Simulation summary

formula & symmetry & case & theory & remark & result & observed \\
\hline
lonsdaleite Si & - & +0.5% axial strain in the [1$\bar{1}$00] direction & modified Tersoff (force field) & - & volume per atom 20.1 Å³/atom & unstrained Si (Fd-3m): volume = 20.02 Å³/atom (298 K, diffraction) \\
strontium hafnium titanium oxide (Sr$_2$HfTiO$_6$) & Pmm2 & (001) plane strained biaxially by -2.4% & PBEsol & doubtful & harmonic average of the effective mass of holes over crystal directions 1.354 mₑ & - \\
rutile-type ZrO2 & P42/mnm & -0.5% biaxial strain in the (001) plane & PBEsol & without LO-TO splitting & maximum zone-center phonon frequency (no LO-TO splitting) 778 cm⁻¹ & unstrained ZrO2 (monoclinic, P21/c): highest zone-centre phonon = 757 cm⁻¹ (highest Raman-active mode, Raman spectroscopy) \\
tetragonal CuI & - & -1% axial strain in the [110] direction & r²SCAN+rVV10 & without LO-TO splitting & maximum zone-center phonon frequency (no LO-TO splitting) 149 cm⁻¹ & unstrained CuI (F-43m): highest zone-centre phonon = 133 cm⁻¹ (single crystal, 80 K, Raman) \\
IrAl$_3$ intermetallic & R$\bar{3}$m & -2.4% axial strain in the [1$\bar{1}$00] direction & LAK & - & DOS within ~0.2 eV of E$_F$ 0.347 states/eV per atom & - \\
tantalum tungsten molybdenum phosphide (TaWMo$_2$P$_4$) & Pmm2 & - & r2SCAN & - & DOS within ~0.4 eV of E$_F$ 0.418 states/eV per atom & - \\
aluminum indium oxide (AlInO$_3$) & R32 & - & PBEsol & - & volume per atom 10.6 Å³/atom & - \\
FePt intermetallic & R$\bar{3}$m & - & MACE-MPA-0 (machine-learned potential) & - & formation enthalpy -0.13 eV atom⁻¹ & FePt (P4/mmm): formation enthalpy = -46 kJ/mol (high-temperature direct synthesis calorimetry) \\
Ca$_6$MgTl intermetallic & R$\bar{3}$m & - & SevenNet-l3i5 (machine-learned potential) & without LO-TO splitting & maximum zone-center phonon frequency (no LO-TO splitting) 160 cm⁻¹ & - \\
As$_2$SSb$_2$SeTe$_4$ & Imm2 & - & PBE & - & volume per atom 28.0 Å³/atom & - \\
Ta5NbN6 & Cm & - & PBEsol & doubtful & DOS within ~0.4 eV of E$_F$ 0.113 states/eV per atom & - \\
TiCo & Pm-3m & - & PBEsol & - & DOS within ~0.2 eV of E$_F$ 1.146 states/eV per atom; average band velocity magnitude at E$_F$ 3.211 10⁵ m/s; spin polarization P close to the Fermi level 9.78 %; largest atomic spin magnetic moment 0.727 μB & - \\
MnBi intermetallic & P6$_3$/mmc & (11$\bar{2}$0) plane strained biaxially by -1.5% & PBE & - & net magnetization 1.79 μB per atom & MnBi (P63/mmc): net moment = 2.05 μB/atom (at 5 K, by magnetometry, on a single crystal) \\
cobalt nickel silicide (CoNiSi$_4$) & P4/mmm & at 6 gigapascals & PBE & - & volume per atom 12.6 Å³/atom & - \\
GaAl2As3 & I-4m2 & -1% uniaxial strain along [001] & PET-MAD-S 1.6 (machine-learned potential) & without LO-TO splitting & maximum zone-center phonon frequency (no LO-TO splitting) 387 cm⁻¹ & - \\
In2NSb & P-4m2 & - & PBE & doubtful & DOS within ~0.2 eV of E$_F$ 0.425 states/eV per atom; average band velocity magnitude at E$_F$ 5.403 10⁵ m/s & - \\